Computed values

Compound & Space group & System & Method & Result & measured \\
\hline
Fe$_3$Pt & Pm$\bar{3}$n, #223 & transition: Curie & PBE force theorem & Weiss constant θ from force-theorem J$_{ij}$ 1753 K; magnon bandwidth W (force theorem) 503 meV; spin-wave stiffness D from the magnetic force theorem 524 meV Å² & - \\
U$_4$Ru$_7$Ge$_6$ & Im$\bar{3}$m, #229 & - & PBE & magnetic moment per atom 0.24 μ_B/atom & - \\
Li$_3$InCl$_6$ & C2, #5 & - & r2SCAN+rVV10 & heat of formation -1.84 eV/atom & - \\
NbGaAl$_2$ & I$\bar{4}$m2, #119 & - & r2SCAN & elastic shear modulus 110.4 GPa; modulus of elasticity in tension 261 GPa & - \\
CaAl2Si2-type BaCd$_2$As$_2$ & - & - & HSE06 & theoretical smallest direct gap 0.98 eV & band gap 0.4 eV (CaAl2Si2-type trigonal, ceramic, four-probe electrical resistivity versus temperature) \\
Cs$_2$Cu$_2$ZrSe$_4$ & C222, #21 & - & r2SCAN+rVV10 & heat of formation -1.17 eV/atom & - \\
ScFe$_6$Sn$_6$ & P6/mmm, #191 & - & r2SCAN & density 8.16 g/cc; energy above the lowest-energy combination of other phases 51 meV per atom; cohesive energy (E$_{coh}$) 4.03 eV/atom; DOS at E$_F$ 0.45 per eV per atom & - \\
LiInSi$_2$O$_6$ clinopyroxene & - & - & the RPA on formation and cohesion (on PBEsol's orbitals) & atomisation energy per atom within the random phase approximation (RPA) 5.32 eV/atom & - \\
ScBeGa & P6$_3$/mmc, #194 & - & r2SCAN & density 4.43 g/cc; energy above the lowest-energy combination of other phases 13 meV per atom; cohesive energy (E$_{coh}$) 4.04 eV/atom; DOS at E$_F$ 0.43 per eV per atom & - \\
ScZrCuZn & P4/nmm, #129 & - & PBEsol & magnetic moment per atom 0.12 μ_B/atom & - \\
CsH$_2$AsO$_4$ & Fdd2, #43 & - & PBEsol & theoretical smallest direct gap 4.23 eV & - \\
SrOsOF$_4$ & C2/c, #15 & - & r2SCAN & magnetic moment per atom 0.00 μ_B/atom & - \\